Calculated properties

Task: estimate the GGA-PBEsol result for AlBi2ScO6 (#148) (remark: without LO-TO splitting).
Answer: highest phonon wavenumber at q = 0 (without LO–TO splitting) 688 cm-1

Task: estimate the DFT-LDA result for AlGa4Sb5 (#119) (remark: without LO-TO splitting).
Answer: highest phonon wavenumber at q = 0 (without LO–TO splitting) 338 cm-1

Task: estimate the PET-OMAD-S (machine-learned potential) result for Zn4NaAs3 (#123).
Answer: average volume per atom 19.9 Å³/atom
Experiment gives Zn4NaAs3 (R-3m) a volume of 20.61 Å³/atom (200 K, diffraction).

Q: What does PBE+D2 give for ZnCdMg2Se4 (#99)?
A: The ΔHf is -0.78 eV per atom.

Q: What does r²SCAN give for Ti2Zr2CN3 (#166)?
A: The density of states within about 0.2 eV of the Fermi energy is 0.330 states/eV per atom.

Q: What does WC give for CdZnO2 (Cm) (remark: doubtful: the gap is so narrow that the bands may be crossed or inverted)?
A: The theoretical VBM–CBM gap is 0.07 eV.

Task: estimate the HSE result for a 2D form of ZnCdI4.
Answer: theoretical lowest direct bandgap 3.289 eV

Q: What does PW91 give for GaMnCu2Se4 (#82) (+1.6% biaxial strain in the (001) plane)?
A: The density of states within about 0.2 eV of the Fermi energy is 0.354 states/eV per atom, the spin polarisation near the Fermi level is 99.13 % and the largest single-site spin moment (m_max) is 3.852 μB.

Q: What does GGA-PBEsol give for Zn2HgCdSe4 (#156) (P3m1 order with 10% unlike pairs)?
A: The relative energy vs. the P3m1 ordering with 20% heteroatomic pairs is 0.434 meV per atom.

Q: What does GGA-PBEsol give for InAg2Mg (#225) (-4.5% uniaxial strain along [111], other dimensions held) (remark: doubtful)?
A: The E_strain is 22.44 meV per atom.

Q: What does GGA-PBE give for Al7Cu3Ir2Ru2 (#99)?
A: The density of states within about 0.4 eV of the Fermi energy is 0.279 states/eV per atom.

Q: What does GGA-PBEsol give for GaAlO3 (R32)?
A: The average volume per atom is 9.1 Å³/atom.

Q: What does GGA-PBEsol give for AgLiF2 (#8) (-1.6% uniaxial strain along [100])?
A: The E_strain is 0.517 meV per atom and the applied uniaxial stress (σ > 0 for tension) is -0.818 GPa.

Q: What does PBE+D3(BJ) give for ZrHf4Se10 (#164) (+2.4% biaxial strain in the (0001) plane) (remark: doubtful: the gap is so narrow that the bands may be inverted)?
A: The harmonic average of the effective mass of holes over crystal directions is 0.411 m₀.

Q: What does HSE06@PBE give for TaLi7O6 (#146)?
A: The theoretical lowest direct bandgap is 6.738 eV.

Task: estimate the SevenNet-l3i5 (machine-learned potential) result for SnHfZn2O6 (#146) (+1.5% shear strain between [0001] and [11-20]).
Answer: E_strain 0.547 meV per atom and τ 0.987 GPa

Q: What does DFT-LDA give for InCu (#221) (remark: doubtful: it includes the strain energy of another functional's geometry)?
A: The total energy with respect to the P4/mmm structure is 9.43 meV per atom.

Q: What does LAK give for alpha-Sn (#227) (+1% biaxial strain in the (001) plane, other dimensions held)?
A: The density of states within about 0.2 eV of the Fermi energy is 0.044 states/eV per atom, the E_strain is 1.992 meV per atom and the direction-averaged in-plane stress σip (positive for tension) is 0.785 GPa.

Task: estimate the PBE+D3(BJ) result for PtVTe4 (#10).
Answer: magnetic moment per atom 0.27 μB per atom

Task: estimate the GGA-PBEsol result for SnCaSc2O6 (#146) (remark: doubtful: it includes the strain energy of another functional's geometry).
Answer: ΔHf -2.95 eV per atom

Q: What does r²SCAN+D3(BJ) give for ReNbS2Se2 (#187) (-3% biaxial strain in the (0001) plane)?
A: The density of states within about 0.2 eV of the Fermi energy is 0.767 states/eV per atom, the E_strain is 28.23 meV per atom and the direction-averaged in-plane stress σip (positive for tension) is -7.655 GPa.

Task: estimate the PET-OMat-S (machine-learned potential) result for AuNiMn2Sb2 (#160) (-1% biaxial strain in the (0001) plane).
Answer: E_strain 1.648 meV per atom and direction-averaged in-plane stress σip (positive for tension) -1.287 GPa

Task: estimate the LDA (VWN) result for Al2TeSe (#160).
Answer: theoretical VBM–CBM gap 0.90 eV

Q: What does PBE+D3(BJ) give for CrF2 (#14) (+1.2% biaxial strain in the (100) plane)?
A: The magnetic moment per atom is 1.33 μB per atom.